Calculations on Ge substituting for V in TaVO5 (P4/nmm) (1 in 4) with B3LYP (remark: doubtful: the moment doesn't fit the electron count, so bands are partly filled on this k-mesh) yield a calculated largest eigenvalue gap in the neighborhood of the Fermi level of 2.988 eV, a calculated energy gap between occupied and unoccupied states of 0.000 eV, a net magnetic moment of the simulation cell (spin only) of 0.750 μB and a maximum local spin moment of 0.058 μB.
Calculations on Ti_In (site 2 of 2) in monoclinic indium orthovanadate (C2/m) (sublattice concentration 1/4) with HLE17 (remark: doubtful) yield a calculated largest eigenvalue gap in the neighborhood of the Fermi level of 1.722 eV.
With r2SCAN+D3(BJ)-ATM, we obtain for a neutral Ga vacancy in GaAlAsSb (P-4m2) (32-atom cell) a calculated largest eigenvalue gap in the neighborhood of the Fermi level of 0.418 eV and a calculated energy gap between occupied and unoccupied states of 0.000 eV.
With PBEsol, we obtain for Sn_Al (site 2 of 2) in ordered In₀.₂₅Al₀.₇₅As (Pmm2) (sublattice concentration 1/12) a calculated largest eigenvalue gap in the neighborhood of the Fermi level of 0.873 eV and a calculated energy gap between occupied and unoccupied states of 0.000 eV.
Calculations on Ge substituting for N (next to 1 Al and 3 Ga) in Ga5AlN4P2 (P3) (1 in 12) with CAM-B3LYP yield a calculated largest eigenvalue gap in the neighborhood of the Fermi level of 3.188 eV, a calculated energy gap between occupied and unoccupied states of 3.188 eV, a net magnetic moment of the simulation cell (spin only) of 1 μB and a maximum local spin moment of 0.219 μB.
In the lab, undoped MgGeO3 (Pbca) shows an optical gap of 5.68 eV (polycrystal, 295 K, diffuse reflectance). With rSCAN, we obtain for Nb_Ge in magnesium metagermanate ilmenite (sublattice concentration 1/8) a calculated largest eigenvalue gap in the neighborhood of the Fermi level of 3.807 eV and a calculated energy gap between occupied and unoccupied states of 0.772 eV.
Measurements on undoped Pb3O4 (red lead, P42/mbc) find a band gap of 2.14 eV. With HSE06, we obtain for Li_Pb (site 1 of 2) in trilead tetraoxide (Pb₃O₄) (Pbam) (sublattice concentration 1/12) a calculated largest eigenvalue gap in the neighborhood of the Fermi level of 1.082 eV and a calculated energy gap between occupied and unoccupied states of 0.000 eV.
Calculations on In₃Ga₃S₂Se₄ (P3m1) with HSE06+D3(BJ) yield a calculated largest eigenvalue gap in the neighborhood of the Fermi level of 1.312 eV and a calculated energy gap between occupied and unoccupied states of 1.312 eV.
Calculations on α-SrSiO3 (C2/c) with HSEsol yield a calculated largest eigenvalue gap in the neighborhood of the Fermi level of 6.295 eV and a calculated energy gap between occupied and unoccupied states of 6.295 eV.
Calculations on CsRbC2 (Pnma) with HSE06 yield a calculated largest eigenvalue gap in the neighborhood of the Fermi level of 4.658 eV and a calculated energy gap between occupied and unoccupied states of 4.658 eV.
With r2SCAN+rVV10, we obtain for triclinic La₂W₂O₉ a calculated largest eigenvalue gap in the neighborhood of the Fermi level of 3.435 eV and a calculated energy gap between occupied and unoccupied states of 3.435 eV.
Measurements on undoped LiNbO3 (R3c) find an optical gap of 3.83 eV (optical absorption). Calculations on La_Nb in ilmenite-type lithium metaniobate (R-3) (sublattice concentration 1/8) with HSE06 yield a calculated largest eigenvalue gap in the neighborhood of the Fermi level of 5.113 eV and a calculated energy gap between occupied and unoccupied states of 5.113 eV.
Calculations on BaYCuS3 (Cmcm) with SCAN+rVV10 yield a calculated largest eigenvalue gap in the neighborhood of the Fermi level of 1.423 eV and a calculated energy gap between occupied and unoccupied states of 1.423 eV.
Calculations on Mn substituting for Ag in ScAgSn2Se4 (P2/m) (1 in 4) with HSE06 (remark: doubtful: the moment doesn't fit the electron count, so bands are partly filled on this k-mesh) yield a calculated largest eigenvalue gap in the neighborhood of the Fermi level of 0.735 eV, a calculated energy gap between occupied and unoccupied states of 0.000 eV, a net magnetic moment of the simulation cell (spin only) of 5.005 μB and a maximum local spin moment of 4.497 μB.
With rev-vdW-DF2, we obtain for In₂Al₅As₅Sb₂ (Cm) a calculated largest eigenvalue gap in the neighborhood of the Fermi level of 0.361 eV and a calculated energy gap between occupied and unoccupied states of 0.361 eV.
Calculations on a neutral Sn interstitial in SnGe2Si5 (P-42m) (32-atom cell) with HSE06 yield a calculated largest eigenvalue gap in the neighborhood of the Fermi level of 0.547 eV and a calculated energy gap between occupied and unoccupied states of 0.000 eV.
With HSE06, we obtain for Si_Se (3-fold site) in Bi₂Se₃O₁₀ (C2/c) (sublattice concentration 1/6) a calculated largest eigenvalue gap in the neighborhood of the Fermi level of 5.049 eV and a calculated energy gap between occupied and unoccupied states of 5.049 eV.
Calculations on a sheet of Pb3CdSSe3 with HSE06 yield a calculated largest eigenvalue gap in the neighborhood of the Fermi level of 1.756 eV and a calculated energy gap between occupied and unoccupied states of 1.756 eV.
With r2SCAN0, we obtain for Al_Ga in ordered In₀.₆₂₅Ga₀.₃₇₅As (R3) (sublattice concentration 1/6) (remark: doubtful: the k-mesh, or the interpolation on it, may be too coarse) a calculated largest eigenvalue gap in the neighborhood of the Fermi level of 0.918 eV and a calculated energy gap between occupied and unoccupied states of 0.918 eV.
With r²SCAN, we obtain for Bi_Te (site 5 of 5) in Be₃Zn₃SeTe₅ (P3m1) (sublattice concentration 1/15) a calculated largest eigenvalue gap in the neighborhood of the Fermi level of 0.871 eV and a calculated energy gap between occupied and unoccupied states of 0.000 eV.
Calculations on Cl_S (site 2 of 8) in Ag₂CdZn₃Ga₂S₈ (P1) (sublattice concentration 1/16) with DD-PBE0 yield a calculated largest eigenvalue gap in the neighborhood of the Fermi level of 1.456 eV, a calculated energy gap between occupied and unoccupied states of 0.638 eV, a net magnetic moment of the simulation cell (spin only) of 1 μB and a maximum local spin moment of 0.250 μB.
With r²SCAN, we obtain for Cl_S (site 3 of 3) in Ba₆PtS₅ (C2/m) (sublattice concentration 1/15) a calculated largest eigenvalue gap in the neighborhood of the Fermi level of 2.789 eV and a calculated energy gap between occupied and unoccupied states of 0.000 eV.
With PBEsol0, we obtain for RbK₂LaBr₆ (R3) a calculated largest eigenvalue gap in the neighborhood of the Fermi level of 6.510 eV and a calculated energy gap between occupied and unoccupied states of 6.510 eV.
With r²SCAN, we obtain for Hg_Al in SrAlGeH (P3m1) (sublattice concentration 1/18) a calculated largest eigenvalue gap in the neighborhood of the Fermi level of 0.953 eV and a calculated energy gap between occupied and unoccupied states of 0.000 eV.
With r²SCAN, we obtain for Ga_Al (site 2 of 2) in Sc₃InAl₂N₆ (Pm) (sublattice concentration 1/8) a calculated largest eigenvalue gap in the neighborhood of the Fermi level of 1.677 eV and a calculated energy gap between occupied and unoccupied states of 1.677 eV.
Experiment gives undoped Cu2ZnSiTe4 (tetragonal, I-42m) a band gap of 1.47 eV. With r²SCAN, we obtain for S_Te in stannite Cu₂ZnSiTe₄ (I-42m) (sublattice concentration 1/16) a calculated largest eigenvalue gap in the neighborhood of the Fermi level of 0.494 eV and a calculated energy gap between occupied and unoccupied states of 0.494 eV.
With LDA, we obtain for InGa₄P₄As (Cm) a calculated largest eigenvalue gap in the neighborhood of the Fermi level of 1.008 eV and a calculated energy gap between occupied and unoccupied states of 1.008 eV.
Calculations on Tl_In (site 1 of 2) in ThIn₂PbTe₄ (P2/m) (sublattice concentration 1/8) with PBEsol yield a calculated largest eigenvalue gap in the neighborhood of the Fermi level of 0.260 eV and a calculated energy gap between occupied and unoccupied states of 0.260 eV.
Calculations on S substituting for Se in a sheet of CrSeBr (1 in 12) with HSE06 yield a calculated largest eigenvalue gap in the neighborhood of the Fermi level of 1.218 eV, a calculated energy gap between occupied and unoccupied states of 1.218 eV, a net magnetic moment of the simulation cell (spin only) of 36 μB and a maximum local spin moment of 3.106 μB.
Measurements on undoped Si3N4 (c (cubic), Fd-3m) find a band gap of 4.8 eV. Calculations on Pt_Si (6-fold site) in cubic trisilicon tetranitride (4.17% Pt substitution) with MVS yield a calculated largest eigenvalue gap in the neighborhood of the Fermi level of 4.050 eV and a calculated energy gap between occupied and unoccupied states of 4.050 eV.
Calculations on V_S⁰ (site 2 of 7) in In₂Sn₃S₇ (P2₁/m) (calculated in a cell of 48 atoms) with DD-RSH-CAM yield a calculated largest eigenvalue gap in the neighborhood of the Fermi level of 1.303 eV and a calculated energy gap between occupied and unoccupied states of 1.303 eV.
With HSE06, we obtain for Ag_Cu (site 1 of 2) in Cu₄Ga₃AlO₈ (P2/m) (sublattice concentration 1/8) a calculated largest eigenvalue gap in the neighborhood of the Fermi level of 2.548 eV and a calculated energy gap between occupied and unoccupied states of 2.548 eV.